Simulation summary

| Crystal | Space group | System | Functional | Calculated band gap [eV] | lab value |
|---|---|---|---|---|---|
| YLuCl2Br4 | C2 | +1.5% biaxial strain in the (001) plane, other dimensions held | vdW-DF2 | 4.01 | - |
| BeCdHgSe3 | P3m1 | -1% biaxial strain in the (0001) plane | WC | 0.17 | - |
| Co2 Ga4 Ir1 Pd1 | C2, monoclinic | - | HSE06 hybrid DFT | 0.00 | - |
| Bi2 O2 Se1 | I4/mmm, tetragonal | +0.75% axial strain in the [100] direction | HSE06 hybrid DFT | 1.06 | - |
| Ag1 Au1 O2 Sn1 | C2/c, monoclinic | fixed AgAuPbO2 cell | PBE0 | 2.51 | - |
| Nb1 Te2 | P-6m2, hexagonal | -3% axial strain in the [1-100] direction | DFT-LDA | 0.00 | unstrained Nb1 Te2 (C2/m): band gap 0 eV (a metal, no gap) |
| Ga1 Lu1 Sn2 | P4/nmm, tetragonal | - | HISS | 0.00 | - |
| Mg1 Pb3 S2 Se1 Te1 | P1, triclinic | under an applied pressure of 1 GPa | SCAN0 | 1.72 | - |
| F6 Mo1 | Pnma, orthorhombic | -0.75% axial strain in the [001] direction | GW (G0W0@r2SCAN) | 7.60 | - |
| La1 Ni4 Y2 Zn2 | C2/m, monoclinic | - | DFT (PBEsol) | 0.00 | - |
| CaMnF6 | P312 | - | HSE06 hybrid DFT | 5.38 | - |
| KIrSe2 | P-3m1 | on the lattice of KIrS2 | DFT (PBEsol) | 1.04 | - |
| Au1 Na1 Te2 | C2/m, monoclinic | (001) biaxial strain, ε = +2% | HSE06 hybrid DFT | 0.00 | - |
| Co4 Rh3 Ru1 | Cm, monoclinic | - | DFT (PBEsol) | 0.00 | - |
| Ni2 P2 Sr1 | I4/mmm, tetragonal | - | HSE06 hybrid DFT | 0.00 | Ni2 P2 Sr1 (phase not stated): band gap 0 eV (a metal, no gap) |
| Ge3Bi2Te6 | R3m | -0.75% uniaxial strain along [11-20] | HSE12 | 0.00 | unstrained Ge3Bi2Te6 (R-3m): band gap 0.24 eV (0 K) |